First-principles data

At the PET-OMat-S (machine-learned potential) level, ZrV2C [Cmcm] (-2.4% biaxial strain in the (010) plane) shows an atomic volume of 12.6 Å^3/atom.

According to r2SCAN+rVV10, CdCl2O2Sn2 [C2/m] has an atomic volume of 21.1 Å^3/atom.

At the PBEsol level, Pd2Ti2VZr3 [C2] shows an atomic volume of 17.3 Å^3/atom.

According to MACE-MPA-0 (machine-learned potential), MgLuCu2 [P4/mmm] has an atomic volume of 17.9 Å^3/atom.

According to revPBE0, rock-salt lanthanum nitride (at 9 GPa) (remark: doubtful: the result may have an error that comes from the set-up or the analysis) has an atomic volume of 17.8 Å^3/atom. In experiments on LaN (Fm-3m) at ambient pressure, the volume is 18.30 Å³/atom (diffraction).

According to r2SCAN, Pd3Ge [P63/mmc] has an atomic volume of 14.8 Å^3/atom.

According to HSE06, Ag2CuNbS3Te [Cc] has an atomic volume of 26.9 Å^3/atom.

According to r2SCAN, Cd3S3SnTe [Amm2] has an atomic volume of 23.7 Å^3/atom.

At the PBEsol level, O6ThTiZr [Cm] (+1.6% axial strain in the [100] direction) shows an atomic volume of 13.7 Å^3/atom.

At the HSEsol+SOC level, CoPd2PtSi5 [P3m1] shows an atomic volume of 14.8 Å^3/atom.

According to PBEsol, HfPdSi [Pnma] (+1.5% biaxial strain in the (001) plane) has an atomic volume of 16.1 Å^3/atom. Experimentally, unstrained HfPdSi (Pnma) has a volume of 16.05 Å³/atom (diffraction).

At the MACE-MPA-0 (machine-learned potential) level, Ba3O5Ti [P-43m] shows an atomic volume of 20.4 Å^3/atom.